With PBEsol, we obtain for the (110) facet of Ru2TaSc [Fm-3m] (11.1 Å thin film) a specific surface energy of 2.61 J/m2.

With PBEsol, we obtain for the point defect Vac_O^× in ringwoodite (Mg2SiO4) (28-atom supercell, referenced to the pure elements) a formation energy E_f of 6.40 eV.

Calculations on the (11-20) facet of Al2In3P2As3 [R3m] (8.3 Å thin film) with PBEsol yield a theoretical smallest valence-to-conduction band gap at the same k-point of 1.391 eV.

With PBE+D3(BJ), we obtain for Ti substituting for Zr in ZrSn2S6 [P-3m1] (1 in 4) a lattice constant a of 3.638 angstrom, a c lattice constant of 17.29 angstrom, an average nearest-neighbor distance at the 6-coordinate dopant site of 2.463 angstrom and a per-atom volume change ΔV/V0 of -1.261 %.

With PBE, we obtain for the (100) surface of MgCoO2 [Pmn21] (4.9 Å film) (remark: not the ground state) a specific surface energy of 0.90 J/m2.

Calculations on the (110) facet of ScYN2 [P4/mmm] (4.7 Å thin film) with HSE03 yield a theoretical energy gap of 1.24 eV.

With r2SCAN, we obtain for the (111) facet of cuprite-type Ag2O (8.0 Å thin film) an electron affinity of 4.44 eV.

With AM05, we obtain for a neutral O interstitial in SrMg2 [P63/mmc] (36-atom cell) a DOS within ~0.4 eV of EF of 0.666 states/eV per atom.

Calculations on the (0001) facet of Co2Fe [P-3m1] (18.5 Å thin film) with PBE yield an E_vac − EF of 4.99 eV.

With PBE+D3(BJ), we obtain for PtSSe [P3m1] a lattice constant a of 3.637 angstrom and a c lattice constant of 10.33 angstrom.

With PBE+D3(BJ), we obtain for GeP [C2/m] a lattice constant a of 14.46 angstrom, a unit-cell edge length b of 3.683 angstrom, a c lattice constant of 8.979 angstrom, a D_calc of 4.352 g cm⁻³, a mean nearest-neighbour (NN) spacing of 2.368 angstrom and a lattice angle β of the conventional cell of 97.39 deg. As measured, it has a = 15.195, b = 3.634, c = 9.194 Å (single crystal, single-crystal X-ray diffraction, on the paper's own axes). As measured, GeP (tetragonal high-pressure phase (distorted NaCl), quenched, I4mm) has a density of 4.9 g/cm³ (X-ray density).

With PBEsol, we obtain for Zr2CS MAX phase [P63/mmc] a DOS within ~0.2 eV of EF of 0.197 states/eV per atom.